DFT results

## CoCuAl2 [Cmme]
PET-OMat-S (machine-learned potential) results
cell volume per atom: 13 A^3/atom

## C28H30O2S2 [P-1], external pressure of 3 GPa
r2SCAN+D3(BJ) results
cell volume per atom: 8 A^3/atom
measured: C28H30O2S2 (P-1) at ambient pressure: volume = 9.95 Å³/atom (293 K, diffraction)

## LaPtAs [I41md]
DFT-r2SCAN results
cell volume per atom: 23 A^3/atom

## NaCoC4O4 [I-4m2]
DFT-HSE06 results
cell volume per atom: 16 A^3/atom
measured: NaCoC4O4 (Pbcm): volume = 17.49 Å³/atom (diffraction)

## CuIr7 [Fm-3m]
GFN1-xTB (tight binding) results
cell volume per atom: 15 A^3/atom

## Cd2Hg2SeTe3 [Amm2]
DFT-r2SCAN results
cell volume per atom: 34 A^3/atom

## IrNi7 [Fm-3m]
MACE-MPA-0 (machine-learned potential) results
cell volume per atom: 11 A^3/atom

## TiRhAuSn [F-43m]
DFT-r2SCAN results
cell volume per atom: 17 A^3/atom

## Ti2CoAl5 [C2/m]
TM results
cell volume per atom: 15 A^3/atom

## Ni4BiSn2Sb [I4/mmm]
PET-OMat-S (machine-learned potential) results
cell volume per atom: 19 A^3/atom

## W3Pb [Pm-3n], biaxially strained by +0.5% in the (111) plane
r2SCAN+rVV10 results
cell volume per atom: 17 A^3/atom

## Zr2W3TiC6 [P4mm]
DFT-PBEsol results
cell volume per atom: 11 A^3/atom

## TaNi4Al3 [P4/mmm]
DFT-PBEsol results
cell volume per atom: 12 A^3/atom

## W3Al [P4/mmm]
r2SCAN-L results
cell volume per atom: 16 A^3/atom

## GaAl5P5Sb [P3m1]
GFN1-xTB (tight binding) results
cell volume per atom: 22 A^3/atom

## W3S2Se4 [P3m1]
rev-vdW-DF2 results
cell volume per atom: 20 A^3/atom